DFT results

With r2SCAN linear response, mean field, we obtain for Fe2KOF5 (P4/mmm) (transition: Néel) a mean-field T_N from linear-response exchange constants of 1078 K. With r2SCAN+U, we obtain for Li2Mn3F12 (P312) (remark: the magnetic order is undecided) a magnetic moment per atom of 0.65 Bohr magnetons per atom. With GGA-PBE, we obtain for Ti3Ni7Al5 (R3m) a magnetic moment per atom of 0.00 Bohr magnetons per atom. With HSE, we obtain for Li2SO4 (Cmcm) a calculated energy band gap of 8.31 eV. Calculations on K3FeF6 (R-3) with r2SCAN+U yield an E_f of -2.94 eV per atom. With r2SCAN+U, we obtain for NaFeGe2O6 (C2/c) a transport spin polarization for the optimal current direction of 0.0 %, a maximal altermagnetic spin-splitting energy of 0.00 eV and a mean altermagnetic band splitting of 0.000 eV. With r2SCAN+rVV10, we obtain for dysprosium metaborate (P1) a compression modulus of 63 GPa. With r²SCAN, we obtain for BiPtEu (P63mc) a site magnetic moment (max.) of 6.72 Bohr magnetons, a spontaneous magnetization of 0.00 T, a spin polarization ratio at the Fermi energy (absolute value) of 0.0 % and a ferromagnetic stabilization energy relative to the lowest competing magnetic order of -15 meV per magnetic atom. With r²SCAN, we obtain for PdIn2S4 (I4/m) a magnetic moment per atom of 0.00 Bohr magnetons per atom. With r2SCAN+rVV10, we obtain for CuRa4O5 (I4/m) a volume per atom of 19.7 Å3/atom. Calculations on BiNa3O4 (P2/c) with HSE yield a calculated energy band gap of 2.71 eV. Measurements on it find a band gap of 2.61 eV (monoclinic, powder). With r²SCAN, we obtain for LiGaSi (P63mc) a magnetic moment per atom of 0.00 Bohr magnetons per atom. With GGA-PBE, we obtain for AlSiN2H (Pca21) a volume per atom of 12.6 Å3/atom. Calculations on GaNa3S3 (P21/c) with r²SCAN yield an E_f of -1.23 eV per atom. With r2SCAN+rVV10, we obtain for Rb2MgC2O6 (R-3m) an E_f of -2.08 eV per atom. With r²SCAN, we obtain for AgBaAs (P63/mmc) a magnetic moment per atom of 0.00 Bohr magnetons per atom. With r²SCAN, we obtain for CdMn3FeTaO8 (R3m) an E_f of -2.06 eV per atom. Calculations on HgLiBr3 (Pnma) with r2SCAN+rVV10 yield a volume per atom of 28.6 Å3/atom. With r2SCAN+U, we obtain for fluorite thorium(IV) oxide a theoretical density of 9.98 g cm⁻³. As measured, it has a density of 9.9 g/cm³. With GGA-PBE, we obtain for Be8RhLi (P-6m2) an E_f of -0.11 eV per atom. With r2SCAN+D4, we obtain for ordered PBr0.5Cl3.5 (P21) a theoretical density of 2.26 g cm⁻³. With GGA-PBE, we obtain for TlCsI4 (I-4) an E_f of -0.75 eV per atom. With r2SCAN+rVV10, we obtain for FeCa4O5 (R-3m) a theoretical density of 3.86 g cm⁻³, a formation energy ΔEcp relative to the most competing phases of 70 meV/atom and a cohesive energy of 5.66 eV per atom. With r2SCAN+U, we obtain for manganese(II) metasilicate clinopyroxene a site magnetic moment (max.) of 4.23 Bohr magnetons, a spontaneous magnetization of 0.00 T and a ferromagnetic stabilization energy relative to the lowest competing magnetic order of -15 meV per magnetic atom.